Task: estimate the DFT-LDA result for Pb3Zr2SnO9 (P3m1).
Answer: hole mass (harmonic mean over directions) 0.959 m_e

Task: estimate the r2SCAN meta-GGA result for InFeB2O6 (R-3) (+2% strain along [11-20], no Poisson relaxation) (remark: not the ground state).
Answer: magnetic moment 0.50 μB per atom

Q: What does HSE06 hybrid DFT give for RhGeO4 (Cmmm) (-1% uniaxial strain along [010])?
A: The volume is 9.7 Å³ per atom.

Q: What does DFT (PBEsol) give for LaRhBN (P4/nmm)?
A: The density of states within about 0.2 eV of the Fermi level is 0.226 states/eV per atom, the shear modulus (Hill average) is 73.39 GPa, the Young's modulus (Hill average) is 193.9 GPa, the elastic constant C11 is 244.6 GPa, the elastic constant C12 is 145.5 GPa and the elastic constant C13 is 133.4 GPa.

Q: What does DFT (PBEsol) give for CaHfGeO5 (C2/c) (+3% biaxial strain in the (001) plane)?
A: The energy relative to the unstrained cell is 14.27 meV/atom and the mean in-plane stress, positive in tension is 5.529 GPa.

Q: What does LDA+SOC give for zirconium nitride iodide (P4/nmm)?
A: The volume is 21.0 Å³ per atom.

Q: What does PET-MAD-S 1.6 (machine-learned potential) give for LaPtSn (P-6m2) ((11-20)-plane biaxial strain: -1.2%)?
A: The energy relative to the unstrained cell is 8.956 meV/atom and the mean in-plane stress, positive in tension is -1.123 GPa.

Task: estimate the PBEsol+DMFT result for VFeCoGa (F-43m) ((001)-plane biaxial strain: -1.6%).
Answer: largest lasting moment of a d shell in the paramagnet 0.554 μB, largest instantaneous moment of a d shell 1.787 μB and mass enhancement of the quasiparticles 1.781

Q: What does r2SCAN meta-GGA give for LaAuGe (P-6m2)?
A: The formation energy is -0.95 eV per atom.

When GaAl2N3 (alloy, P63mc) is measured, the band gap is 4.87 eV (film, optical transmittance and reflectance).
Task: estimate the DD-r²SCANH result for GaAl2N3 (Imm2) ((001)-plane biaxial strain: +1%).
Answer: computed band gap 5.24 eV

Q: What does PET-OMat-S (machine-learned potential) give for ordered Sc0.8Ga0.2N (C2/m)?
A: The volume is 11.2 Å³ per atom.

Q: What does Stillinger-Weber (force field) give for Hg2Zn3S2Te3 (Imm2) ([100] axis strained uniaxially by -2%)?
A: The volume is 26.6 Å³ per atom.

Task: estimate the r2SCAN meta-GGA result for MgBe2Se3 (Cc).
Answer: formation energy -1.07 eV per atom

Experimentally, unstrained BeO (P63mc) has a band gap of 10.6 eV.
Q: What does HSE06 hybrid DFT give for wurtzite beryllium oxide (+2% biaxial strain parallel to (10-10), zero out-of-plane strain)?
A: The computed band gap is 9.11 eV.

Task: estimate the DFT (PBEsol) result for ScGaO3 (C2/m).
Answer: volume 11.9 Å³ per atom

Q: What does DFT (PBEsol) give for HfZr5Ga3N3 (Cm) (remark: without LO-TO splitting)?
A: The highest zone-center phonon is 544 cm⁻¹.

Q: What does PET-OMAD-S (machine-learned potential) give for BaAs2Sb (C2/m) (remark: without LO-TO splitting)?
A: The highest zone-center phonon is 224 cm⁻¹.

Task: estimate the r²SCAN-L result for Sr2Au3Si (R-3m).
Answer: formation energy -0.48 eV per atom

Q: What does PET-OMAD-S (machine-learned potential) give for Ba2ZrGeO6 (Fm-3m)?
A: The volume is 13.1 Å³ per atom.

Q: What does rVV10 give for WMoN (P2/m) (remark: doubtful: it includes the strain energy of another functional's geometry)?
A: The formation energy is -0.16 eV per atom.

Q: What does r2SCAN meta-GGA give for Zr2InC (R3m) (remark: without LO-TO splitting)?
A: The highest zone-center phonon is 568 cm⁻¹.

Task: estimate the r2SCAN meta-GGA result for RuCuO3 (Pmmm).
Answer: formation energy -0.78 eV per atom

Q: What does r2SCAN meta-GGA give for CaF2-type iron disilicide ((111)-plane biaxial strain: +0.5%)?
A: The lowest optical phonon at the zone centre (negative if imaginary) is 304.4 cm⁻¹.

Q: What does r²SCAN+D3(BJ) give for dehydroxylated pyrophyllite (Al2Si4O11) (+2.25% biaxial strain parallel to (001), zero out-of-plane strain)?
A: The mean distance to the nearest neighbour is 1.641 Å, the shortest distance from O to its first shell of neighbours is 1.624 Å and the longest distance from O to its first shell of neighbours is 1.966 Å.